Simulation summary

InSb in P3m1, As substituting for In, 1 in 18; r2SCAN+rVV10; net spin moment of the cell 0.000 μB; largest spin moment on one atom 0.000 μB
ZrCaP2 in R-3m, scandium-for-zirconium substitution (Sc_Zr), 1 in 7; HSE12s; density of states within about 0.4 eV of the Fermi level 0.149 states/eV per atom
HfZr2Ga2 in P4/mbm; vdW-DF3-opt1; density of states within about 0.4 eV of the Fermi level 1.041 states/eV per atom
LaPdGa2Si in C2; GGA-PBEsol; density of states within about 0.4 eV of the Fermi level 0.280 states/eV per atom
ordered PbSe0.5Te0.5 in Pm, antimony-for-tellurium substitution (Sb_Te) (site 3 of 3), 1 in 6; HSE; calculated widest gap near the Fermi level 0.599 eV; calculated gap between filled and empty levels 0.000 eV; vs experiment: undoped PbSe0.5Te0.5 (alloy, Fm-3m): band gap = 0.3 eV (300 K, optical gap)
In2CaSr2As4 in C2/m; GGA-PBEsol (remark: doubtful: the gap is so narrow that the bands may be inverted); electron effective mass 0.31 electron masses
Sn2CdPbTe4 in C2/m, (010) surface, 11.1 Å film; GGA-PBEsol; calculated smallest direct gap 0.183 eV
ReNaKRbO4 in I-4; GGA-PBEsol; formation energy -1.7 eV per atom
Sn4In3AgBa2 in C222, gallium-for-tin substitution (Ga_Sn) (site 1 of 3), 1 in 12; GGA-PBEsol; lattice constant a 7.135 Å; lattice constant b 7.119 Å; lattice constant c 11.37 Å; mean distance from the doped site to its 4 nearest neighbours 2.785 Å; change in volume per atom -1.504 %
AgCuHPS4 in P1; r2SCAN+D3(BJ) (remark: doubtful: it includes the strain energy of another functional's geometry); formation energy -0.3 eV per atom
Ca2VIr3 in P63/mmc; vdW-DF-C09; density of states within about 0.4 eV of the Fermi level 0.718 states/eV per atom
In3Ru in P42/mnm, (100) surface, 17.5 Å film; HSE; calculated band gap 0.0 eV
Pt5SbSi in P4/mmm; HSEsol; volume 16 Å³ per atom
Fe2Co3Ni4 in C2/m; LDA; magnetic moment 1.4 μB per atom
L12 Al3Yb; r2SCAN+D3(BJ)+SOC (remark: doubtful: it includes the strain energy of another functional's geometry); formation energy -0.4 eV per atom; vs experiment: formation enthalpy = -130 kJ/mol (powder, direct calorimetry)
ordered Ba0.75Ca0.25, (110) thin film, about 14 Å thick; HSE; calculated band gap 0.0 eV